Calculated properties

LDA gives AgNi3Al4 (space group P4/mmm) a theoretical band gap of 0.00 eV.
vdW-DF3-opt2 gives ordered MoS1.5Se0.5 (space group R3m) a theoretical band gap of 0.24 eV. When MoS1.5Se0.5 (alloy, P63/mmc) is measured, the optical gap is 1.79 eV (1 layer, photoluminescence).